{"formula": "α-PbO2-type tin dioxide (100) surface", "case": "t_film = 9.6 Å", "xc": "HSE06", "computed electronic band gap [eV]": 2.3, "observed": "SnO2 (Pbcn): band gap 3.79 eV (film, (100) face, optical transmittance)"}
{"formula": "CuAu-I Al0.5Ga0.5As", "xc": "PW91", "isotropic shear modulus μ (Hill approximation) [GPa]": 40.21, "Hill-averaged Young's modulus [GPa]": 100.2, "ΔH_mix relative to GaAs (F-43m) and AlAs (F-43m) [meV per atom]": 2.874, "Poisson's ratio (Voigt–Reuss–Hill average)": 0.246, "longitudinal sound velocity vl (polycrystalline) [km s⁻¹]": 5.257, "isotropic aggregate VS [km s⁻¹]": 3.051}
{"formula": "ordered WS0.5Se1.5", "sg": "P-6m2, hexagonal", "case": "I_{Se} center (site 3 of 3), site fraction 1/18", "xc": "PBE+D3(BJ)", "remark": "doubtful", "computed largest spacing between adjacent energy levels near the Fermi level [eV]": 0.291}
{"formula": "Co1 Mn1 Ti2", "sg": "P4/mmm, tetragonal", "xc": "MACE-MPA-0 (machine-learned potential)", "elastic stiffness c44 [GPa]": 65.93}
{"formula": "Cd1 O3 Zn2", "sg": "Cmc2_1, orthorhombic", "case": "V_{Cd}[0] center, 24-atom simulation cell, with respect to the elemental phases", "xc": "LDA", "remark": "doubtful: it includes the strain energy of another functional's geometry", "E_form [eV]": 5.3}
{"formula": "ordered AlSe0.5S0.5", "sg": "R3m, rhombohedral", "case": "atomically thin sheet, 2 ML", "xc": "PBE+D3(BJ)", "remark": "doubtful", "valence band maximum below the vacuum level [eV]": 5.7}
{"formula": "L1₀-ordered AuAg", "xc": "PW91", "volume [Å³/atom]": 18}
{"formula": "β-Si3N4", "sg": "P63/m", "case": "(0001) surface, 7.3 Å film", "xc": "PBE", "valence band maximum below the vacuum level [eV]": 5.8}
{"formula": "ordered Hf0.75Zr0.25S2", "sg": "P2/m, monoclinic", "xc": "PBE+D3(BJ)", "formation enthalpy [eV/atom]": -1.7}
{"formula": "ordered Zr0.5Ti0.5Si (100) surface", "sg": "Pmn2_1, orthorhombic", "case": "t_film = 7.5 Å", "xc": "PBEsol", "work function [eV]": 3.8}
{"formula": "GaBP2", "sg": "R3m", "xc": "HSE06@PBE", "computed minimum direct band gap [eV]": 2.167}
{"formula": "Bi1 O2 Rb1", "sg": "C2/c, monoclinic", "xc": "PBE", "formation enthalpy [eV/atom]": -1.3}